Al2NP (space group Pmn21), +2% biaxial strain in the (001) plane | GGA-PBEsol | energy relative to the unstrained cell 9.799 meV/atom | mean in-plane stress, positive in tension 5.275 GPa
inverse spinel magnesium orthostannate (space group No. 74) | r²SCAN | volume 11.5 Å³/atom
Hf₂N₄Ta₃ (space group No. 164) | vdW-DF-cx | computed band gap 0.00 eV
CuLa₂Si₂Zn (space group No. 187) | MS2 | density of states within about 0.2 eV of the Fermi level 0.813 states/eV per atom
AlBCu₂Se₄ (space group No. 82), -1.5% uniaxial strain along [001] | HSE (remark: without LO-TO splitting) | highest zone-center phonon 572 cm-1
B2 AuMg (space group No. 221) | HSE12+SOC (remark: without LO-TO splitting) | highest zone-center phonon 202 cm-1
As₂B₃GaSb₂ (space group No. 8), +1% uniaxial strain along [010] | HSE | computed smallest direct gap 0.718 eV
BiS₂Sb₃Te₄ (space group No. 160) | r2SCAN+D3(BJ) | volume 30.0 Å³/atom
K3VS2Se2 (space group Cmm2) | GGA-PBEsol | elastic Debye temperature 121.0 K
B₂BaCaO₅ (space group No. 5) | SCAN+rVV10 (remark: doubtful) | hole mass (harmonic mean over directions) 3.015 m_e
SSc₃Se (space group No. 10) | LDA | volume 19.4 Å³/atom
RhAsSe (space group P213) | HSE | computed smallest direct gap 1.983 eV
CsICl₂ (caesium dichloroiodide) (space group No. 194) | r²SCAN | static dielectric constant 5.4
Au₂In₂SeTe₃ (space group No. 1) | r²SCAN (remark: doubtful) | hole mass (harmonic mean over directions) 0.788 m_e
Br₃Hg₃N (space group No. 6), on the lattice of Hg3NI3 | HSE (remark: without LO-TO splitting) | highest zone-center phonon 589 cm-1
InSr₄Zn (space group No. 123) | HSE | volume 40.1 Å³/atom
CaMg₂Sb₂ (space group No. 164), +1% uniaxial strain along [11-20] | GGA-PBEsol | volume 28.0 Å³/atom [experiment: unstrained CaMg2Sb2 (P-3m1): volume 28.51 Å³/atom (diffraction)]
SrLaPd2P2 (space group P-3m1) | GGA-PBEsol | formation energy -1.21 eV/atom
CdMgSe₃Zn (space group No. 1) | r²SCAN (remark: without LO-TO splitting) | highest zone-center phonon 292 cm-1
ordered Zn₀.₂₅Cd₀.₇₅Te (space group No. 156) | LDA | hole mass (harmonic mean over directions) 0.173 m_e | shear modulus (Hill average) 14.83 GPa | Young's modulus (Hill average) 40.37 GPa | elastic constant C11 68.94 GPa | elastic constant C12 40.23 GPa
YTlS2 (space group C2/m) | PET-OMAD-S (machine-learned potential) | shear modulus (Hill average) 27.64 GPa | Young's modulus (Hill average) 70.02 GPa | highest zone-centre vibration of the computed cell 264.8 cm⁻¹ | Poisson's ratio (Hill average) 0.267 | longitudinal speed of sound in a polycrystal 3.829 km/s | transverse speed of sound in a polycrystal 2.159 km/s
N₂PbSi (space group No. 122), on the lattice of CaSiN2 | MS0 | computed band gap 0.47 eV
Br₂F₂PbSn (space group No. 6) | SOGGA (remark: doubtful: it includes the strain energy of another functional's geometry) | energy of mixing from SnFBr and PbFBr in the P21/m structure -0.843 meV/atom
AlIn₂N₄Y (space group No. 6) | GGA-PBEsol | volume 14.6 Å³/atom
ClI₂Li₃ (space group No. 44), -1.5% biaxial strain in the (001) plane | AM05 | computed band gap 4.17 eV
Al₂CuNiPt₂Ti₂ (space group No. 115), at 5 GPa | GGA-PBEsol | density of states within about 0.2 eV of the Fermi level 0.630 states/eV per atom
BeCl₅CsMg (space group No. 1) | HSE | electron effective mass 0.45 m_e
GeK₄Se₂SnTe₂ (space group No. 6) | r2SCAN+rVV10 | computed band gap 1.12 eV
RuGe2 (space group C2/m), +1% uniaxial strain along [100] | HSE (remark: doubtful) | computed smallest direct gap 0.578 eV
FeIr₅ (space group No. 65), -1.2% uniaxial strain along [100] | v2-sregTM | density of states within about 0.4 eV of the Fermi level 1.019 states/eV per atom | largest spin moment on one atom 2.786 μB
In₄Sc₃Ti (space group No. 139) | SevenNet-l3i5 (machine-learned potential) | formation energy -0.38 eV/atom
ScCo4Zn (space group F-43m), +1.5% uniaxial strain along [111] | GGA-PBEsol (remark: without LO-TO splitting) | highest zone-center phonon 375 cm-1